Simulation summary

| formula | symmetry | system | method | remark | result | measured |
|---|---|---|---|---|---|---|
| (110)-oriented NiSc3Zn2 surface | P4/mmm | thickness t = 9.1 Å | DFT-LDA | - | mean density of states in a window of roughly ±0.2 eV centred on EF 0.914 states/eV per atom | - |
| Al5N6Sc | P3m1 | - | HSE | - | lattice parameter along the a axis 3.163 Å; unit-cell edge length c 15.23 Å | - |
| blue gold (AuIn2) | - | Rh_In defect, 1 out of 16 | DFT-LDA | doubtful | mean density of states in a window of roughly ±0.4 eV centred on EF 0.417 states/eV per atom | - |
| GeSi13 | Imm2 | - | HSE | - | theoretical maximum bandgap in the neighbourhood of the Fermi energy 1.105 eV; theoretical gap between the highest occupied and lowest unoccupied levels 1.105 eV | - |
| WMoPt4 | P4/mmm | (110) surface, 3.9 Å film | rev-vdW-DF2 | doubtful: it includes the strain energy of another functional's geometry | specific surface energy 2.72 J/m2 | - |
| Al2Cs2O7Sb2 | P-3m1 | Rb_Cs defect, 1 out of 6 | r²SCAN | - | ΔE_sub 0.01 eV | - |
| (010)-oriented Pb4Se2SnTe3 surface | Cm | thickness t = 4.4 Å | HSE | - | theoretical band gap Eg 1.79 eV | - |
| Ga2Ir2La | P4/nmm | Vac_Ir[0] defect (4-fold site), 30 atoms per supercell, pure elements as reference | r²SCAN | - | ΔEf 1.63 eV | - |
| (010)-oriented tin monoxide surface | P2_12_12_1 | thickness t = 5.4 Å | r2SCAN+D3(BJ)-ATM | - | electron affinity (EA) 3.33 eV | SnO (P4/nmm): electron affinity = 3.8 eV (printed film about 4 nm thick, UPS) |
| Mg7In | C2/m | neutral In-on-Mg antisite (next to 12 Mg), 32-atom cell, In-rich | r2SCAN+SOC | doubtful: it includes the strain energy of another functional's geometry | ΔEf -0.46 eV | - |
| AuBa8N2 | P-1 | P_N defect, 1 out of 6 | GGA-PBEsol | doubtful: the cells may differ in a second way, such as a distortion that only some of them made, so their differences needn't come from the stated change | average nearest-neighbor distance at the 4-coordinate dopant site 3.050 Å | - |
| CuInPdRh | F-43m | Rh_Cu[0] defect, 32 atoms per supercell, pure elements as reference | GGA-PBEsol | doubtful | ΔEf 1.11 eV | - |
| Cd3Hg2Se6Zn | Pm | - | HSE | - | theoretical maximum bandgap in the neighbourhood of the Fermi energy 0.912 eV; theoretical gap between the highest occupied and lowest unoccupied levels 0.912 eV | - |
| Mg3La4Ge | P4/mmm | (110) surface, 5.6 Å film | GGA-PBEsol | - | vacuum work function 3.45 eV | - |
| Ir7Ru9 | P3m1 | Ag_Ru defect (site 1 of 9), 11.1% Ag-doped | DFT-LDA | - | mean density of states in a window of roughly ±0.4 eV centred on EF 0.946 states/eV per atom | - |
| FeSSe | P2_1/c | - | GGA-PBEsol | - | theoretical maximum bandgap in the neighbourhood of the Fermi energy 0.589 eV; theoretical gap between the highest occupied and lowest unoccupied levels 0.589 eV | - |
| PdTe2 | P-3m1 | I substituting for Te, 16.7% I | GGA-PBEsol | - | mean density of states in a window of roughly ±0.4 eV centred on EF 0.542 states/eV per atom | - |
| (311)-oriented silicon surface | - | slab thickness 9.8 Å, H-passivated | N12 | - | electron affinity (EA) 3.36 eV | - |
| Ag7Al8Ni | Pm-3m | - | GGA-PBEsol | doubtful: the cell and its end members may not have kept one structure | ΔH_mix relative to NiAl (Pm-3m) and AgAl (Pm-3m) 11.29 meV atom⁻¹ | - |
| Au13Cu3 | Amm2 | Vac_Au[0] defect (site 2 of 7), 32-atom supercell, Au-rich conditions | GGA-PBEsol | - | ΔEf 0.66 eV | - |
| LiScIrSb | F-43m | - | r²SCAN | - | directionally averaged hole effective mass (harmonic mean) 0.297 m₀ | - |
| (100)-oriented CHf2N surface | P4/nmm | thickness t = 6.4 Å | HSE03+SOC | - | vacuum work function 3.18 eV | - |
| RuPt | P4/nmm | neutral Pt vacancy, 36-atom cell | GGA-PBEsol | - | mean density of states in a window of roughly ±0.4 eV centred on EF 0.975 states/eV per atom | - |
| Ni9SbSi2 | P4/mmm | Vac_Sb[0] defect, supercell of 48 atoms | r²SCAN | - | average outward displacement of the defect's nearest neighbors -0.065 Å; maximum host-atom displacement Δr_max 0.102 Å | - |
| (100)-oriented Ga2Sc2Zr surface | P4/mbm | thickness t = 11.4 Å | PET-OMAD-S (machine-learned potential) | - | specific surface energy 1.62 J/m2 | - |
| Cd7HgS7Se | Cm | - | r²SCAN | - | lattice parameter along the a axis 13.63 Å; length of lattice vector b 8.377 Å; unit-cell edge length c 9.954 Å | - |
| CGe6Si5Sn2 | P1 | Si_Sn[0] defect (site 2 of 2), 28 atoms per supercell, pure elements as reference | r²SCAN | doubtful: it includes the strain energy of another functional's geometry | ΔEf -0.49 eV | - |
| Mg3PtAu2 | P4/mmm | (110) surface, 9.0 Å film | WC | - | vacuum work function 3.84 eV | - |
| IrGe | Pnma | (110) surface, 7.5 Å film | HSE | - | theoretical band gap Eg 0.00 eV | bulk IrGe (Pnma): band gap = 0 eV (a metal, no gap) |
| CaMgNi2In4 | Amm2 | - | r²SCAN | - | mean density of states in a window of roughly ±0.2 eV centred on EF 0.397 states/eV per atom | - |
| aluminum tetraoxycarbide | Cmc2_1 | Cl_C defect, 1 out of 4 | r2SCAN+D3(BJ) | - | total magnetic moment per cell 1 μB; maximum local spin moment 0.054 μB | - |
| Ni5Sc | Cmmm | - | r²SCAN | - | mean density of states in a window of roughly ±0.4 eV centred on EF 0.885 states/eV per atom; DOS spin polarization near EF -44.72 %; maximum local spin moment 0.455 μB | - |